Hf4ZnGaN2 [P-6m2, No. 187]
functional: RPA@r2SCAN
E_f: -1.04 eV/atom

RuGe [C2/m, No. 12], uniaxial strain ε = -1% along [001]
functional: GGA-PBEsol
mean density of states in a window of roughly ±0.2 eV centred on E_F: 0.694 states/eV per atom

zinc blende aluminium phosphide
functional: SCAN
directionally averaged hole effective mass (harmonic mean): 0.363 m_e

Pt2Ag3 [I4/mmm, No. 139]
functional: MACE-MPA-0 (machine-learned potential)
bulk modulus B_0: 126 GPa

tellurium trioxide [P-42_1c, No. 114]
functional: rev-vdW-DF2
calculated band gap: 0.17 eV
lab value: TeO3 (VF3-type rhombohedral (phase I, beta-TeO3), R-3c): band gap = 3.25 eV (powder)

CTe2 [Cmce], at 4 GPa
functional: r2SCAN+D4
mean density of states in a window of roughly ±0.2 eV centred on E_F: 0.127 states/eV per atom

H4MnAs3NS6 [R3, No. 146]
functional: HISS
maximum local spin moment: 4.600 μ_B

W2FePt9 [P4/mmm, No. 123]
functional: HSE12
magnetic moment per atom: 0.16 Bohr magnetons per atom

Ag5Ga4 [I4/mmm, No. 139]
functional: PET-OMAD-S (machine-learned potential)
E_f: -0.03 eV/atom

C2H8CdN2O4Te2 [P2_1/c, No. 14], at a pressure of 8 GPa
functional: rVV10
V/N: 10.9 Å³/atom

Pt2RuNiSi4 [Pm]
functional: r²SCAN
mean density of states in a window of roughly ±0.2 eV centred on E_F: 0.335 states/eV per atom

In3Ga2Sb5 [I-4m2, No. 119]
functional: r²SCAN
E_f: -0.22 eV/atom

Zr3C2 [P4/mbm]
functional: r²SCAN
V/N: 13.6 Å³/atom

Mn2Se3 [R-3c, No. 167]
functional: GGA-PBEsol
crystal density: 6.540 g/cc
mean distance to the closest neighbouring atom: 2.440 angstrom
a-axis lattice constant: 6.106 angstrom
lattice parameter c: 16.36 angstrom
average distance from the Se site to its 4 nearest neighbors: 2.441 angstrom

carbon dioxide [Pbcn, No. 60]
functional: HSE06+D3
remark: doubtful: two programs disagree under rVV10
V/N: 15.6 Å³/atom
lab value: CO2 (Pa-3): volume = 14.82 Å³/atom (150 K, diffraction)

NiPt3 [P4/mmm]
functional: WC
remark: not the ground state
mean density of states in a window of roughly ±0.2 eV centred on E_F: 1.585 states/eV per atom
average v_F: 3.181 10⁵ m/s
spin polarization near the Fermi level: -17.35 %
maximum local spin moment: 0.712 μ_B
orbital magnetic moment of the most magnetic element: 0.007 μ_B